PBE run on GeBi2S2Te2 (Imm2) finished: volume = 31.0 Å3/atom
PBEsol run on Nb, under an applied pressure of 6 GPa finished: volume = 17.0 Å3/atom; vs expt.: Nb (Im-3m) at ambient pressure: volume 17.98 Å³/atom (diffraction)
PET-MAD-S 1.6 (machine-learned potential) run on SnSi6Ge7 (R3m), -1% axial strain in the [0001] direction finished: volume = 22.2 Å3/atom
PBE run on Mo4Te3 (R-3m), ε_biax = +0.8% in the (0001) plane finished: volume = 20.3 Å3/atom